{"compound": "Sn2Mg2SSe3", "space_group": "P3m1", "method": "PBEsol", "heat of formation [eV atom⁻¹]": -0.68}
{"compound": "MgAg2SnTe3Se", "space_group": "Ama2", "method": "PET-OMat-S (machine-learned potential)", "incompressibility [GPa]": 36}
{"compound": "GePb₈C₃", "space_group": "P3m1", "method": "mBEEF", "heat of formation [eV atom⁻¹]": 0.79}
{"compound": "NiIrSn₈", "space_group": "C222", "method": "PBEsol", "remark": "doubtful", "DOS within ~0.2 eV of E_F [states/eV per atom]": 0.366}
{"compound": "Au₂CuIn", "space_group": "Fm3̄m", "method": "PET-OMAD-S (machine-learned potential)", "minimum optical phonon frequency ω_min at the Γ point (imaginary modes negative) [cm-1]": 77.48}
{"compound": "HfSi₆C₃Ge₄", "space_group": "Cm", "method": "SevenNet-0 (machine-learned potential)", "remark": "without LO-TO splitting", "highest phonon wavenumber at q = 0 (without LO–TO splitting) [cm-1]": 706}
{"compound": "Hf₂C", "space_group": "P3̄m1", "method": "HSE06", "DOS within ~0.2 eV of E_F [states/eV per atom]": 0.500, "mean magnitude of the group velocity on the Fermi surface [10⁵ m/s]": 4.222}
{"compound": "Ba2SnWS6", "space_group": "Pmn21", "method": "SevenNet-l3i5 (machine-learned potential)", "remark": "doubtful: it relaxed to a cell whose proportions differ from the given one's by over 8%", "heat of formation [eV atom⁻¹]": -1.08}
{"compound": "CaCu₂S₂", "space_group": "P3̄m1", "method": "HSE12s", "calculated band gap [eV]": 2.64}
{"compound": "BeZn3S3Se", "space_group": "Cm", "method": "PET-OMAD-S+D3(BJ) (machine-learned potential)", "minimum optical phonon frequency ω_min at the Γ point (imaginary modes negative) [cm-1]": 59.97}
{"compound": "Mg₃CoAu₂", "space_group": "P4/mmm", "method": "PET-OMat-S (machine-learned potential)", "average volume per atom [Å³ per atom]": 16.6}
{"compound": "W₂Ru₇Ir", "space_group": "P3m1", "method": "SevenNet-0 (machine-learned potential)", "remark": "without LO-TO splitting", "highest phonon wavenumber at q = 0 (without LO–TO splitting) [cm-1]": 240}
{"compound": "Sr₂TiSnO₆", "space_group": "Fm3̄m", "method": "PBEsol", "calculated band gap [eV]": 3.24}
{"compound": "LuMg2La", "space_group": "Fm-3m", "method": "HSE12", "calculated band gap [eV]": 0.00}
{"compound": "anticotunnite Li₂O", "system": "at 16 GPa", "method": "CHGNet 0.3.0 (machine-learned potential)", "average volume per atom [Å³ per atom]": 6.7, "experimental value": "Li2O (Fm-3m) at ambient pressure: volume = 8.22 Å³/atom (diffraction)"}
{"compound": "Cr₂CdC", "space_group": "R3m", "system": "on the lattice of Cr2AlC", "method": "LDA", "DOS within ~0.2 eV of E_F [states/eV per atom]": 0.985, "mean magnitude of the group velocity on the Fermi surface [10⁵ m/s]": 2.196}